In experiments on ZnO (P63mc), the band gap is 3.37 eV (300 K). According to LAK, wurtzite ZnO in P6₃mc has a calculated E_g (direct) of 1.396 eV.
Measurements on Fe0.5Ni0.5 (alloy, Fm-3m) find a saturation moment per atom of 1.65 μB (magnetisation). According to DFT-LDA, rhombohedral NiFe in R3̄m has a magnetization M of 1.52 μB/atom.
In experiments on unstrained Ni (Fm-3m), the saturation moment per atom is 0.616 μB (near 0 K). At the GGA-PBE level, hcp Ni (+3% biaxial strain in the (0001) plane, other dimensions held) shows a magnetization M of 0.66 μB/atom.
At the GGA-PBEsol level, tetragonal YNbO₄ in P4̄m2 (remark: doubtful) shows an effective mass of electrons of 0.60 m_e.
According to DFT-LDA, tetragonal Y₂ScInN₄ in P4mm (remark: doubtful: the gap is so narrow that the bands may be inverted) has a direction-averaged hole mass m_h (harmonic mean) of 0.355 m_e.
According to LAK, T′-phase Pr₂CuO₄ has a calculated energy band gap of 0.00 eV.
At the GGA-PBE level, InAuSb2 in P-4m2 shows a density of electronic states g(E) within roughly 0.2 eV on either side of the Fermi level of 0.631 states/eV per atom and an average electron speed at the Fermi level of 5.517 10⁵ m/s.
According to DFT-LDA, tetragonal NaBiS₂ in I4₁/amd (-1.2% uniaxial strain along [100]) has an average volume per atom of 22.0 Å^3/atom.
According to r2SCAN meta-GGA, a sheet of Ga₂SeTe₂ has a density of electronic states g(E) within roughly 0.2 eV on either side of the Fermi level of 0.359 states/eV per atom.
According to MACE-MPA-0 (machine-learned potential), trigonal Hf₄Ru₂BN in P3̄m1 has an average volume per atom of 15.4 Å^3/atom.
According to GGA-PBE, rhombohedral Co₃Pd₂Ni₂ in R3m has an E_form of 0.08 eV/atom.
According to GGA-PBEsol, orthorhombic InGa₃As₃Sb in Amm2 (+3% shear strain between [010] and [100]) (remark: without LO-TO splitting) has a maximum zone-center phonon frequency (no LO-TO splitting) of 253 cm^-1.
As measured, unstrained SiC (3C (zinc blende), F-43m) has a highest zone-centre phonon of 797.5 cm⁻¹ (292 K, FTIR reflectance). According to GGA-PBEsol, 3C-SiC in F-43m (+0.5% biaxial strain in the (001) plane) (remark: without LO-TO splitting) has a maximum zone-center phonon frequency (no LO-TO splitting) of 781 cm^-1.
According to PBE+D3(BJ), trigonal Ta₂Mo₂Se₇Te in P3m1 has a c33 of 64.81 GPa, a c44 of 13.96 GPa and a polycrystalline Poisson's ratio ν (Hill average) of 0.249.
According to CHGNet 0.3.0+D3(BJ) (machine-learned potential), Hf2SSe3 in P-3m1 (-2% biaxial strain in the (0001) plane) has an E(ε) − E(0) of 4.186 meV/atom and a mean in-plane normal stress in the tension-positive convention of -1.379 GPa.
In experiments on BaSi2 (P-3m1), the volume is 25.20 Å³/atom (diffraction). At the WC level, trigonal BaSi2 in P-3m1 shows an average volume per atom of 24.9 Å^3/atom.